Calculated properties

formula & symmetry & case & functional & remark & result & experiment \\
\hline
PbCsBr₂I & P4/mmm & +1.6% biaxial strain in the (100) plane, other dimensions held & GGA-PBEsol & without LO-TO splitting & ω_max(Γ) 83 cm^-1 & - \\
CuNiCo₂ & I4/mmm & - & AM05 & - & magnetization M 0.95 Bohr magnetons per atom & - \\
FeNi2Pt & Pmmm & - & r²SCAN & - & average DOS within approximately ±0.2 eV of the Fermi level 0.775 states/eV per atom; average Fermi velocity 3.418 10⁵ m/s; spin polarisation in the vicinity of the Fermi level -58.13 %; maximum spin magnetic moment on a single atom 3.136 μB & - \\
ordered WSe₁.₅Te₀.₅ & C2/m & - & optB88-vdW & - & energy per atom referenced to the Imm2-ordered phase with 36% unlike pairs 0.351 meV/atom & - \\
L21 Co₂FeSi & - & - & GGA-PBEsol & - & magnetization M 1.32 Bohr magnetons per atom & saturation moment per atom = 1.488 μB (full Heusler L21) \\
Ge3Sn8C3 & Cm & - & GGA-PBE & - & calculated density 5.886 g cm⁻³; average distance from each atom to its closest neighbor 2.334 angstrom; cell length a 18.28 angstrom; b-axis length 4.016 angstrom; lattice parameter c 10.02 angstrom; β (conventional cell) 112.5 deg & - \\
Ge₂CO₆ & C222 & - & r²SCAN+D3(BJ)-ATM & - & average volume per atom 12.9 Å³/atom & - \\
ordered NaTa₀.₅Nb₀.₅O₃ & R3 & -3% biaxial strain in the (0001) plane & GGA-PBE & without LO-TO splitting & ω_max(Γ) 916 cm^-1 & - \\